Computed values

At the GGA-PBEsol level, Cs₂LiBiCl₆ (P4/mmm, No. 123) shows a cell length a of 5.331 Å, a length of lattice vector c of 10.85 Å, a density of 3.740 g/cm3 and an average nearest-neighbor distance of 2.808 Å.
At the GLLB-SC level, InAlP2 (R3m) (on the lattice of GaAlP2) shows a theoretical minimum direct energy gap of 3.136 eV. In the lab, Al0.5In0.5P (alloy, F-43m) shows a smallest direct gap of 2.69 eV (film, 5 K).
According to GGA-PBEsol, a two-dimensional crystal of AgCrP₂Se₆ (uniaxially strained in-plane by +1.2%, normal to a shortest lattice vector) has an ionisation energy of 5.4 eV.
At the PBE+D3(BJ) level, CsCdF₂I (Pmmm, No. 47) (remark: doubtful) shows a lowest optical phonon frequency at Γ (imaginary shown as negative) of -45.72 1/cm.
At the GGA-PBEsol level, K₃Ca₂Cl₇ (I4/mmm, No. 139) shows a mean atomic volume of 31 Å³/atom.
At the LDA level, hexagonal GaN shows a bulk elastic modulus of 199 GPa. Experimentally, it has a bulk modulus of 204 GPa (wurtzite).
At the HSE06@PBE level, Cs₂TlBiBr₆ (Fm3̄m, No. 225) (-1.5% isotropic strain within the (001) plane) shows a theoretical minimum direct energy gap of 2.037 eV.
According to GGA-PBEsol, a two-dimensional crystal of HfNbSeSTe₂ (uniaxially strained in-plane by +4.8%, normal to a shortest lattice vector) has a strain energy per atom of 13.72 meV/atom and a σ_2D (uniaxial, tensile positive) of 2.463 N/m.